ordered Ta0.5Nb0.5Cr2C2N in Imm2 by HSE => volume 9.0 Å3/atom
YAgCu in I4mm by r²SCAN => ΔH_f -0.21 eV per atom
RuAl in Cmme by WC => computed bandgap energy 0.00 eV [experiment: RuAl (Pm-3m): band gap = 0 eV (metallic, no gap)]
Sr2Pb in Fm-3m by PET-OMat-S (machine-learned potential) => Hill shear modulus 14.18 GPa, Hill Young's modulus E_H 34.72 GPa, C11 46.44 GPa, C12 8.27 GPa, C44 11.61 GPa, Poisson's ratio from the Hill-averaged bulk and shear moduli 0.224
Sc2Se3 in C2/m by GGA-PBEsol => K_0 57 GPa
Na2Pd3O4 in Immm, -1% uniaxial strain parallel to [001] by DD-RSH-CAM => computed bandgap energy 2.80 eV
AgGaTeS in I212121 by GGA-PBEsol (remark: doubtful) => hole conductivity effective mass (directional harmonic mean) 0.170 m₀
CaH2CdO2Cl2 in P3m1 by GGA-PBEsol => lowest Γ-point phonon frequency excluding acoustic modes (imaginary reported as negative) 43.95 1/cm, average electronic part of the relative permittivity 3.375, zero-frequency electronic refractive index (directional average) 1.837, n_e − n_o -0.055